First-principles data

vdW-DF3-opt2 predicts that δ-NbNi3 has an average volume per atom of 12.1 Å³/atom. In experiments on NbNi3 (Pmmn), the volume is 12.32 Å³/atom (diffraction).
DFT-HSE06 gives SrBi2Nb2O9 (Cmc21) an average volume per atom of 14.0 Å³/atom. In experiments on it, the volume is 13.53 Å³/atom (diffraction).
BLYP gives delafossite CuAlO2 (R-3m) an average volume per atom of 10.5 Å³/atom. Measurements on CuAlO2 (R-3m) find a volume of 10.04 Å³/atom (diffraction).
DFT-r2SCAN predicts that cubic Laves phase HfCo2 has an average volume per atom of 13.6 Å³/atom. In the lab, it shows a volume of 13.68 Å³/atom (diffraction).
revTPSS gives C15 ZrZn2 (Fd-3m) an average volume per atom of 16.1 Å³/atom. Experimentally, it has a volume of 16.86 Å³/atom (diffraction).
revPBE predicts that olivine LiFePO4 has an average volume per atom of 11.0 Å³/atom. In experiments on it, the volume is 10.39 Å³/atom (293 K, diffraction).
r2SCAN+D4 predicts that ThSi2 (P6/mmm) has an average volume per atom of 20.2 Å³/atom. As measured, it has a volume of 19.35 Å³/atom (diffraction).
r2SCAN+rVV10 predicts that NbMn2 (P63/mmc) has an average volume per atom of 14.5 Å³/atom.